First-principles data

Task: estimate the HSE06@PBE result for monoclinic silver(I) carbonate (+3% biaxial strain in the (100) plane).
Answer: computed smallest direct gap 2.533 eV

Q: What does PBE0@PBE give for CaMg2Sb2 (P-3m1)?
A: The computed band gap is 2.03 eV.

Q: What does HSE06@PBE give for Li2NbAsO6 (R3) (+3% uniaxial strain along [0001])?
A: The computed smallest direct gap is 4.803 eV.

Q: What does WC give for ZrRuSi (P-62m) (-3% biaxial strain in the (0001) plane)?
A: The density of states within about 0.2 eV of the Fermi level is 0.473 states/eV per atom.

Task: estimate the SevenNet-0 (machine-learned potential) result for a sheet of ReNbS2Te2 (+3.6% biaxial strain in its plane).
Answer: energy relative to the unstrained cell 18.92 meV/atom and mean in-plane stress, positive in tension 2.353 N/m

Q: What does revPBE+D3(BJ) give for 1T-tin(IV) selenide (P-3m1) (-1.5% uniaxial strain along [1-100])?
A: The lowest optical phonon at the zone centre (negative if imaginary) is 133.3 cm⁻¹.

Q: What does EAM (force field) give for AgAl3 (P4/mmm) (-2% biaxial strain in the (001) plane) (remark: without LO-TO splitting)?
A: The highest zone-center phonon is 285 cm⁻¹.

Task: estimate the DFT-PBEsol result for CrSi2 (chromium disilicide) (Fm-3m).
Answer: magnetic moment 0.86 μB per atom

Task: estimate the DFT-PBE result for L10 titanium monoaluminide (at 3 GPa) (remark: without LO-TO splitting).
Answer: highest zone-center phonon 317 cm⁻¹

Task: estimate the DFT-PBE result for Pd2AuAg (C2/m) (at 10 GPa).
Answer: volume 15.5 Å³ per atom

Q: What does DFT-PBEsol give for wurtzite aluminium antimonide?
A: The computed smallest direct gap is 0.958 eV.
Experimentally, AlSb (F-43m) has a smallest direct gap of 2.3 eV.

Task: estimate the revPBE result for TiCr2NbO8 (Cmmm) (at 4 GPa).
Answer: magnetic moment 0.42 μB per atom

Q: What does PBEsol+D3(BJ) give for B1 aluminium arsenide?
A: The volume is 17.5 Å³ per atom.
In the lab, AlAs (F-43m) shows a volume of 22.67 Å³/atom (diffraction).

Q: What does SevenNet-0 (machine-learned potential) give for SrFe2OS2 (Pmmn)?
A: The volume is 20.9 Å³ per atom.

Q: What does PBE+D3(BJ) give for 2H-SiC (P63mc)?
A: The computed band gap is 2.26 eV.
Experimentally, it has a band gap of 3.2 eV (2H).

Q: What does DFT (r2SCAN) give for RhTe (rhodium monotelluride) (P6_3/mmc)?
A: The density of states within about 0.2 eV of the Fermi level is 0.606 states/eV per atom.